At the DFT (LDA) level, the (112̄0) rhombohedral PbCdTe₂ surface [No. 166] (d_slab = 8.8 Å) shows an electron affinity of 4.49 eV.
At the DFT (r2SCAN) level, a Ge_Al center in 3R-CuAlO₂ (site fraction 1/7) shows a unit-cell parameter a of 2.848 Å, a length of lattice vector c of 17.29 Å, an average distance from the dopant site to its 6 nearest neighbors of 1.915 Å and a volumetric strain based on volume per atom of 2.262 %.
At the DFT (PBE) level, the (001) surface of Cu2As [P4/nmm] (11.9 Å film) (remark: doubtful) shows an E_surf of 0.59 J/m2.
According to DFT (r2SCAN), monoclinic Ti₄AlSi₄Ge₃ [No. 5] has a ΔEf of -0.43 eV per atom.
According to HSEsol, a freestanding sheet of Ti₂STe₂Se (remark: doubtful: it includes the strain energy of another functional's geometry) has a mixing energy relative to isostructural Ti₂SSe₃ and Ti₂STe₃ sheets of -10.43 meV per atom.
According to SevenNet-l3i5 (machine-learned potential), a neutral v_Se center in rhombohedral Zn₄S₂SeTe [No. 160] (32-atom host supercell, chemical potentials taken from the elemental phases) has a formation energy of 3.41 eV.
According to vdW-DF-C09, a vanadium substitutional on tungsten in tetragonal WMoO₆ [No. 99] (site fraction 1/4) (remark: doubtful: the cell's symmetry or starting geometry may have kept it from a lower structure) has a total spin moment ms of the cell of 0.105 μB and a highest spin magnetic moment among all atomic sites of 0.010 μB.
According to DFT (PBEsol), tetragonal Ni₂CdO₄ [No. 88] has a V/N of 10.8 Å3/atom.
According to DFT (LDA), rhombohedral Li₂ReCl₆ [No. 148] has a net magnetization of 0.33 μB/atom.
According to DFT (PBEsol), the (101) surface of γ-TiCu [P4/nmm] (8.3 Å film) (remark: doubtful: it includes the strain energy of another functional's geometry) has an E_surf of 2.40 J/m2.
According to HSE06@PBE, trigonal Si₃SnC₂ [No. 150] has a calculated electronic band gap of 1.52 eV.
According to PET-OMat-S (machine-learned potential), rhombohedral CoAuIn₂Al₂ [No. 166] has an elastic stiffness coefficient c44 of 37.87 GPa.
Measurements on CsO4Cl (F-43m) find a volume of 21.01 Å³/atom (diffraction). According to DFT (PBE), cubic CsO4Cl [F-43m] has a V/N of 22.0 Å3/atom.
At the DFT (LDA) level, the (110) surface of YScInN3 [I4mm] (7.0 Å film) shows an E_vac − E_VBM of 4.08 eV.
According to r2SCAN+D3(BJ), orthorhombic Hg₈SeSTe₆ [No. 38] has a V/N of 32.9 Å3/atom.
At the PET-OMat-S (machine-learned potential) level, monoclinic SiGe₅N₈ [No. 6] shows a V/N of 12.3 Å3/atom.
At the DFT (LDA) level, orthorhombic Ti₂Mo₂CN₃ [No. 44] (remark: doubtful: it includes the strain energy of another functional's geometry) shows a ΔEf of -1.18 eV per atom.
At the DFT (PBEsol) level, a neutral v_Sb center (site 3 of 6) in monoclinic GaAlSb₂ [No. 6] (24-atom host supercell, chemical potentials taken from the elemental phases) shows a formation energy of 3.13 eV.
At the HSE03 level, the (100) surface of InBiGaAlSb4 [I-4] (9.6 Å film) (remark: doubtful: the cell's symmetry or starting geometry may have kept it from a lower structure) shows an electron affinity of 4.41 eV.
At the DFT (r2SCAN) level, a neutral v_P center in zincblende AlP [No. 216] (supercell of 54 atoms) shows an average outward displacement of the defect's nearest neighbors of -0.136 Å and a maximum atomic displacement in the host lattice of 0.136 Å.
At the PBE+D3(BJ) level, a Te_S center (next to 3 Mo) in hexagonal MoVS₄ [No. 187] (site fraction 1/16) shows a substitution energy E_sub of 1.23 eV.
At the DFT (LDA) level, Br substituting for Te in Hf3Se4Te2 [P-3m1] (1 in 8) (remark: doubtful: it includes the strain energy of another functional's geometry) shows a substitution energy E_sub of -1.25 eV.
Measurements on bulk SiC (3C, F-43m) find a smallest direct gap of 6.0 eV (298 K). According to PBE0@PBE, the (110) surface of 3C-SiC [F-43m] (12.3 Å film, hydrogen-capped) has a calculated minimum direct band gap of 3.402 eV.
At the DFT (PBE) level, the (112̄0) trigonal TiMoC surface [No. 156] (d_slab = 4.5 Å) shows a vacuum work function of 3.08 eV.
According to DFT (PBE), the (10-10) surface of ZrSiC2 [P63mc] (8.6 Å film) has an electron affinity of 2.46 eV.
At the SevenNet-0 (machine-learned potential) level, orthorhombic CoCrS₂Br₂ [No. 25] (remark: doubtful: it includes the strain energy of another functional's geometry) shows a ΔEf of -0.58 eV per atom.
At the HSEsol level, the (11-20) surface of Al2PAs [P3m1] (6.0 Å film) shows a calculated minimum direct band gap of 2.098 eV.
According to r2SCAN+SOC, a neutral v_Zr center in rhombohedral HfZrC₂ [No. 166] (28-atom host supercell, chemical potentials taken from the elemental phases) (remark: doubtful: it includes the strain energy of another functional's geometry) has a formation energy of 9.59 eV.
According to DFT (PBEsol), orthorhombic SiGe [No. 44] has a unit-cell parameter a of 3.933 Å, a unit-cell edge length b of 3.937 Å and a length of lattice vector c of 27.71 Å.
According to DFT (r2SCAN), a Nb_Sn center in hexagonal SnSiGe₂ [No. 186] (doped with 12.5% niobium, biaxially strained by +0.8% in the ordered crystal's own (0001) plane) has a N(E) within ~0.4 eV of EF of 0.154 states/eV per atom.
Measurements on bulk InS (orthorhombic, Pnnm) find a smallest direct gap of 2.58 eV (single crystal, 10 K, optical absorption). According to PBE+D4, the (001) orthorhombic InS surface [No. 58] (d_slab = 5.9 Å) has a calculated minimum direct band gap of 1.035 eV.
At the DFT (PBEsol) level, the (0001) surface of Ti3Al [P63/mmc] (9.2 Å film) shows a vacuum work function of 4.33 eV.